Computed values

crystal	space group	case	theory	remark	result	experiment
cubic rubidium lithium molybdenum fluoride Rb2LiMoF6	Fm-3m	-	DFT (r2SCAN)	-	calculated band gap 2.98 eV	-
tetragonal Bi2Se2Te	I4/mmm	-	DFT (r2SCAN)	without LO-TO splitting	highest phonon wavenumber at q = 0 (without LO–TO splitting) 182 cm-1	Bi2Se2Te (rhombohedral tetradymite-type, R-3m): highest zone-centre phonon = 159 cm⁻¹ (300 K, polarised micro-Raman)
orthorhombic niobium molybdenum silicide Nb2Mo3Si	Cmmm	-	WC	-	D(E) averaged from about 0.4 eV below to about 0.4 eV above EF 0.768 states/eV per atom	-
orthorhombic Ti2GeSi	Amm2	-	DFT-PBEsol	-	λ 0.218; mean free path of electrons at room temperature 8.494 nm	-
tetragonal Hf4Si2AsPTe4	I-42m	-	r2SCAN+D3(BJ)	-	E_form -0.89 eV/atom	-
orthorhombic strontium magnesium antimonide Sr2MgSb2	Cmc21	uniaxial strain ε = -2.4% along [001]	DD-r2SCANH	-	calculated minimum direct band gap 1.845 eV	-
AgHg2AlSe4	I-42m	-	hybrid DFT (HSE06)	-	calculated band gap 0.95 eV	-
trigonal cesium rubidium iodide CsRb2I3	P-3m1	-	N12	-	K0 9 GPa	-
tetragonal Cd5OS4	I-4m2	-	r2SCAN+D3(BJ)	-	calculated minimum direct band gap 1.213 eV	-
Na2TlPO4	I-42m	-	TPSS	doubtful: it includes the strain energy of another functional's geometry	E_form -1.94 eV/atom	-
trigonal strontium bismuth sulfide SrBi2S6	P-31m	-	PBEsol+D3	-	D(E) averaged from about 0.2 eV below to about 0.2 eV above EF 0.336 states/eV per atom	-
cubic indium lutetium scandium oxide In6LuScO2	Fm-3m	constrained to the Y6LuScO2 lattice	DFT-PBEsol	-	D(E) averaged from about 0.2 eV below to about 0.2 eV above EF 0.784 states/eV per atom	-
tetragonal titanium tantalum nitride Ti2Ta2N3	I4/mmm	-	r2SCAN+SOC	-	D(E) averaged from about 0.2 eV below to about 0.2 eV above EF 0.475 states/eV per atom	-
hexagonal yttrium tantalum nitride YTaN2	P63/mmc	-	DFT (r2SCAN)	-	calculated band gap 0.00 eV	-
Be2Mg2Se3S	Cm	-	DFT-PBEsol	doubtful	CBM effective mass 0.54 m0	-
tetragonal intermetallic NiRhAl2	P4/mmm	-	BEEF-vdW	without LO-TO splitting	highest phonon wavenumber at q = 0 (without LO–TO splitting) 344 cm-1	-
tetragonal intermetallic PtCo2Al	I-4m2	-	DFT-PBEsol	-	net spin moment 0.68 μB per atom	-
tetragonal intermetallic Sc3PdNi2	P4/mmm	-	PBEsol+DMFT	-	calculated band gap 0.00 eV	-
rhombohedral cesium potassium beryllium arsenide Cs2K2BeAs2	R-3m	-	PET-MAD-S 1.6 (machine-learned potential)	without LO-TO splitting	highest phonon wavenumber at q = 0 (without LO–TO splitting) 792 cm-1	-
rhombohedral hafnium zirconium selenide Hf2ZrSe6	R-3	-	r2SCAN+D3(BJ)+SOC	doubtful: it includes the strain energy of another functional's geometry	E_form -1.56 eV/atom	-
tetragonal barium cobalt carbide BaCo2C2	I4/mmm	-	hybrid DFT (HSE06)	-	calculated band gap 0.00 eV	-
tetragonal titanium vanadium copper germanide TiVCu2Ge4	P4mm	-	OFR2	doubtful: it includes the strain energy of another functional's geometry	E_form -0.23 eV/atom	-
hexagonal barium zinc silicide Ba2Zn3Si	P-6m2	-	LDA (VWN)	-	D(E) averaged from about 0.2 eV below to about 0.2 eV above EF 0.578 states/eV per atom	-
tetragonal Al5AsSb4	I-4m2	-	DFT (r2SCAN)	-	calculated band gap 1.26 eV	-
trigonal lead ruthenium oxide PbRu2O6	P-31m	-	DFT-PBEsol	without LO-TO splitting	highest phonon wavenumber at q = 0 (without LO–TO splitting) 614 cm-1	-
monoclinic SrGeAs2O8	C2/m	constrained to the BaGeAs2O8 lattice	DFT (r2SCAN)	-	calculated band gap 3.59 eV	-
monoclinic Cs2TiF4Cl2	C2/m	at a pressure of 3 GPa	PET-OMat-S (machine-learned potential)	-	mean atomic volume 21.3 A^3/atom	-
tetragonal cesium magnesium titanium telluride Cs2MgTiTe4	I-42m	-	PET-OMat-S (machine-learned potential)	-	mean atomic volume 40.3 A^3/atom	-
tetragonal Rb4SSe	P4/mmm	-	WC	-	lowest Γ-point phonon frequency excluding acoustic modes (imaginary reported as negative) 47.38 cm-1	-
In2SnBi2	C2/m	-0.5% biaxial strain in the (100) plane	hybrid DFT (HSE06)	-	mean atomic volume 29.2 A^3/atom	-
tetragonal Ge5S2Se3	I4/mmm	-	BEEF-vdW	doubtful: the gap is so narrow that the bands may be inverted	hole effective mass (harmonic mean over directions) 0.073 m0	-
tetragonal Pb4CGe3	P-4m2	(001) in-plane biaxial strain of +3%	DFT (r2SCAN)	-	calculated band gap 0.00 eV	-